{"compound": "ScSe2Tl", "space_group": "R-3m", "method": "DFT-PBEsol", "remark": "without LO-TO splitting", "highest-frequency Γ mode without LO–TO splitting [cm^-1]": 264}
{"compound": "MoRuSe2Te2", "space_group": "P2/m", "method": "DFT (LDA)", "density of states within about 0.2 eV of the Fermi energy [states/eV per atom]": 0.473}
{"compound": "InN4Sc2Y", "space_group": "I-4m2", "method": "DFT (LDA)", "electron effective mass [m_0]": 0.27}
{"compound": "ordered Ga0.5Al0.5P0.5Sb0.5", "space_group": "Pm", "method": "optB88-vdW", "remark": "doubtful: it includes the strain energy of another functional's geometry", "configurational energy (Pmm2 ordering taken as zero) [meV per atom]": -0.746}
{"compound": "ordered W0.5Mo0.5O3", "space_group": "I4/mmm", "method": "DFT (LDA)", "calculated VBM–CBM gap [eV]": 0.2}
{"compound": "Al3Cu5", "space_group": "P-6m2", "method": "DFT-PBE", "density of states within about 0.2 eV of the Fermi energy [states/eV per atom]": 0.251}
{"compound": "Cd2O6SiTi", "space_group": "P4/mmm", "method": "SevenNet-l3i5 (machine-learned potential)", "remark": "without LO-TO splitting", "highest-frequency Γ mode without LO–TO splitting [cm^-1]": 872}
{"compound": "CS2Zr2", "space_group": "I4/mmm", "system": "at the lattice parameters of Ti2CS2", "method": "r2SCAN+D3(BJ)", "average nearest-neighbor distance [Å]": 2.260, "Zr-site bond length averaged over the 2 nearest neighbours [Å]": 2.024}
{"compound": "ordered In0.5Ga0.5Sb0.5As0.5", "space_group": "P3m1", "method": "PBEsol+D3(BJ)", "density of states within about 0.2 eV of the Fermi energy [states/eV per atom]": 0.124}
{"compound": "antiperovskite InNSc3", "space_group": "Pm-3m", "experiment": "volume = 17.60 Å³/atom (diffraction)", "method": "DFT-PBEsol", "mean atomic volume [Å³ per atom]": 17}
{"compound": "Al2PAs", "space_group": "R3m", "method": "MACE-MPA-0+D3(BJ) (machine-learned potential)", "modulus of rigidity (Hill average) [GPa]": 38.15, "E_Hill [GPa]": 101.1, "elastic stiffness coefficient c11 [GPa]": 156.3, "elastic stiffness coefficient c12 [GPa]": 69.63, "elastic stiffness coefficient c13 [GPa]": 61.27, "elastic stiffness coefficient c33 [GPa]": 168.3}
{"compound": "GeIr", "space_group": "Pnma", "system": "biaxially strained by -1% in the (001) plane", "experiment": "unstrained GeIr (Pnma): volume = 15.37 Å³/atom (diffraction)", "method": "DFT (r2SCAN)", "mean atomic volume [Å³ per atom]": 16}
{"compound": "Bi2HfSb4Sr", "space_group": "P4/mmm", "system": "+3% biaxial strain parallel to (001), zero out-of-plane strain", "method": "DFT (r2SCAN)", "remark": "doubtful", "Fermi-level density of states [states/eV per atom]": 0.533}
{"compound": "Ni2Ge (dinickel germanide)", "space_group": "Pnma", "system": "biaxially strained by -1.5% in the (001) plane", "method": "PET-MAD-S 1.6 (machine-learned potential)", "E_strain [meV per atom]": 3.302, "mean biaxial stress (tension positive) [GPa]": -3.140}
{"compound": "SnSi3O8", "space_group": "Pmm2", "system": "+2% uniaxial strain along [001], other dimensions held", "method": "rigid-ion Morse (force field)", "E_strain [meV per atom]": 3.518, "axial stress under uniaxial loading (tensile positive) [GPa]": 4.991}
{"compound": "ReTe4W", "space_group": "P-6m2", "method": "DFT (r2SCAN)", "remark": "doubtful: it includes the strain energy of another functional's geometry", "formation energy from the elements [eV per atom]": 0.1}
{"compound": "ordered Ga0.5AlIn0.5O3", "space_group": "R3", "system": "[1-100], [0001] shear strain component = +1.5%", "method": "HSE06@PBE", "calculated VBM–CBM gap [eV]": 4.9}
{"compound": "ordered Sn0.125Si0.875", "space_group": "P-43m", "system": "biaxially strained by +1% in the (001) plane", "method": "GFN1-xTB (tight binding)", "E_strain [meV per atom]": 1.679, "mean biaxial stress (tension positive) [GPa]": 1.163}
{"compound": "SiC (carborundum)", "space_group": "I-4m2", "experiment": "SiC (cubic, beta, F-43m): formation enthalpy = -65.3 kJ/mol (298.15 K)", "method": "PET-OMat-S (machine-learned potential)", "formation energy from the elements [eV per atom]": 0.4}
{"compound": "rock-salt calcium monosulfide", "system": "biaxially strained by +2.4% in the (111) plane", "method": "DFT-PBE", "E_strain [meV per atom]": 8.992, "mean biaxial stress (tension positive) [GPa]": 2.514}
{"compound": "ordered HgS0.6Se0.4", "space_group": "R-3m", "system": "at the lattice parameters of Pb5S3Se2", "method": "WC", "calculated VBM–CBM gap [eV]": 0.0}
{"compound": "InAlN2", "space_group": "P-6m2", "experiment": "Al0.5In0.5N (alloy, wurtzite, P63mc): optical gap = 2.56 eV (film, sputtered on sapphire, degenerate n-type 10^20-10^21 cm-3, Burstein-Moss shifted)", "method": "hybrid DFT (HSE06)", "calculated VBM–CBM gap [eV]": 1.7}
{"compound": "FeO4Zn3", "space_group": "Pmn2_1", "method": "DFT (r2SCAN)", "maximum local spin moment [μ_B]": 3.640}
{"compound": "CdNa2Si", "space_group": "F-43m", "method": "PET-MAD-S 1.6 (machine-learned potential)", "lowest optical-branch frequency at the BZ center (negative for an imaginary mode) [cm^-1]": 135.1}